Calculated properties

Task: estimate the MACE-MPA-0 (machine-learned potential) result for Hf2O6PbSr [P4/mmm].
Answer: Voigt–Reuss–Hill shear modulus 90.26 GPa, VRH-averaged elastic modulus E 229.7 GPa, elastic stiffness c11 324.8 GPa, elastic stiffness c12 92.87 GPa, elastic stiffness c13 89.64 GPa and elastic stiffness c33 320.0 GPa

Q: What does SevenNet-l3i5 (machine-learned potential) give for AlGaO3 [R3c] (+2.4% biaxial strain in the (0001) plane)?
A: The average volume per atom is 9.7 Å³ per atom.

Q: What does DFT-PBEsol give for CsCl-type CaTl [Pm-3m]?
A: The enthalpy of formation is -0.52 eV/atom.
In experiments on it, the formation enthalpy is -0.8457 eV/atom.

Task: estimate the DFT-PBEsol result for O5Rb2Zr2 [P4/mmm].
Answer: B0 90 GPa

Task: estimate the CHGNet 0.3.0 (machine-learned potential) result for lithium metaborate [P21/c] (-2.25% uniaxial deformation along [001]) (remark: doubtful: it relaxed to a cell whose proportions differ from the given one's by over 8%).
Answer: average volume per atom 9.8 Å³ per atom
In experiments on unstrained LiBO2 (P21/c), the volume is 9.26 Å³/atom (diffraction).

Q: What does DFT-PBE give for ordered Pd2Ge0.5Si0.5 [P-6m2] (at 2.5 GPa)?
A: The near-Fermi-level density of states (DOS, window half-width ≈ 0.2 eV) is 0.476 states/eV per atom.

Q: What does r2SCAN+rVV10 give for FeMnTe2 [P-3m1]?
A: The near-Fermi-level density of states (DOS, window half-width ≈ 0.2 eV) is 0.319 states/eV per atom, the DOS spin polarization near EF is 72.35 % and the largest on-site spin moment is 3.880 μ_B.

Q: What does DFT-PBEsol give for Tl3AsSe2S [Cm] (-1.6% uniaxial strain along [001])?
A: The hole effective mass mh* harmonically averaged over directions is 0.439 mₑ.

Q: What does DFT-PBEsol give for C8PbSi7 [Pm]?
A: The hole effective mass mh* harmonically averaged over directions is 0.611 mₑ, the Voigt–Reuss–Hill shear modulus is 155.3 GPa, the VRH-averaged elastic modulus E is 370.8 GPa, the νH is 0.193 and the speed of sound (longitudinal, polycrystalline) is 9.374 km s⁻¹.

Task: estimate the HSE06@PBE result for ZnSe [P4/nmm].
Answer: computed energy gap 2.47 eV
Measurements on ZnSe (F-43m) find a band gap of 2.7 eV (p-type).

Task: estimate the DFT-PBEsol result for lutetium nitride [Fm-3m] (-0.8% (001) biaxial strain).
Answer: average volume per atom 12.8 Å³ per atom
As measured, unstrained LuN (Fm-3m) has a volume of 13.53 Å³/atom (diffraction).

Q: What does DFT-PBEsol give for HgZn7Te8 [Pm] (+3% biaxial strain in the (010) plane, other dimensions held)?
A: The computed direct gap Eg,dir is 0.441 eV.

Q: What does HSE06@PBE give for cubic perovskite lanthanum aluminate (uniaxial ε_[111] = +3%, ε⊥ = 0)?
A: The computed direct gap Eg,dir is 5.222 eV.
In experiments on unstrained LaAlO3 (R-3c), the band gap is 5.6 eV (single crystal, optical measurement).

Task: estimate the DFT-PBEsol result for In2MnSr [P4/nmm] (fixed SrMnBi2 cell).
Answer: avg. NN distance rNN 3.010 angstrom and average distance from the In site to its first coordination shell 3.203 angstrom

Q: What does DFT (r2SCAN) give for AlGaNP [Pmc21] (-1.5% (001) biaxial strain)?
A: The computed direct gap Eg,dir is 0.670 eV.

Q: What does PET-OMat-S (machine-learned potential) give for LaPb3 [Pm-3m] (fixed LaSn3 cell)?
A: The Voigt–Reuss–Hill shear modulus is 31.43 GPa, the VRH-averaged elastic modulus E is 82.28 GPa, the elastic stiffness c11 is 103.1 GPa, the elastic stiffness c12 is 56.03 GPa, the elastic stiffness c44 is 38.17 GPa and the νH is 0.309.

Task: estimate the DFT-PBE result for delta′-niobium nitride (-2% (11-20) biaxial strain).
Answer: out-of-plane strain normal to (11-20) 1.349 %

Task: estimate the DFT-PBE result for Ba2O6TiZr [P4/mmm].
Answer: average electron effective mass 0.65 mₑ

Task: estimate the DFT-PBEsol result for Ba2IN [R-3m].
Answer: a 4.164 angstrom, cell length c 24.83 angstrom, ρ 5.553 g/cm³ and avg. NN distance rNN 3.008 angstrom

Task: estimate the DFT-PBEsol result for As2CrKS7 [C2] (+2.4% (001) biaxial strain).
Answer: largest on-site spin moment 2.686 μ_B, energy difference ΔE with respect to the unstrained lattice 4.967 meV/atom and mean in-plane stress σ∥ (positive = tensile) 1.375 GPa

Q: What does DFT-PBEsol give for rock-salt BaS [Fm-3m] (+0.5% biaxial strain in the (001) plane) (remark: without LO-TO splitting)?
A: The highest-frequency Γ mode without LO–TO splitting is 151 cm⁻¹.
In experiments on unstrained BaS (Fm-3m), the highest zone-centre phonon is 150 cm⁻¹ (infrared reflection TO mode).

Task: estimate the DFT-PBE result for Br2ClCsSc [P4/mmm] (+0.75% (110) biaxial strain).
Answer: near-Fermi-level density of states (DOS, window half-width ≈ 0.2 eV) 0.544 states/eV per atom

Q: What does PW91+U give for MgMnSSe [Pmm2] (on the lattice of MgZnSSe)?
A: The largest on-site spin moment is 4.564 μ_B.

Task: estimate the PBE+D3(BJ) result for ordered WSe0.5Te1.5 [P-6m2] (P3m1 configuration, 15% heteroatomic pairs).
Answer: B0 51 GPa

Q: What does DFT-PBEsol give for CuSc2Si4Zn [P-4m2]?
A: The average volume per atom is 15.2 Å³ per atom.

Q: What does BLYP give for FeNiPt [Imm2]?
A: The near-Fermi-level density of states (DOS, window half-width ≈ 0.2 eV) is 0.810 states/eV per atom, the ⟨vF⟩ is 3.396 10⁵ m/s, the DOS spin polarization near EF is -57.16 % and the largest on-site spin moment is 2.963 μ_B.

Q: What does rev-vdW-DF2 give for PtSe2Te2Ti [P-3m1] (at 4 GPa)?
A: The average volume per atom is 22.4 Å³ per atom.

Q: What does DFT-PBE give for BaCrNbO6Pb [F-43m] (remark: doubtful)?
A: The hole effective mass mh* harmonically averaged over directions is 2.635 mₑ.

Q: What does DFT-PBEsol give for AsGa2In3Sb4 [Imm2]?
A: The enthalpy of formation is -0.09 eV/atom.

Task: estimate the DFT (LDA) result for lithium indium oxide [P4/nmm].
Answer: enthalpy of formation -1.92 eV/atom

Q: What does GFN1-xTB (tight binding) give for zinc-blende gallium nitride [F-43m] (+2.4% (110) biaxial strain)?
A: The lowest optical-branch frequency at the BZ center (negative for an imaginary mode) is 378.2 cm⁻¹.

Task: estimate the DFT-PBEsol result for LaNbO8Si2 [I-4m2] (+1.6% (100) biaxial strain).
Answer: average volume per atom 12.1 Å³ per atom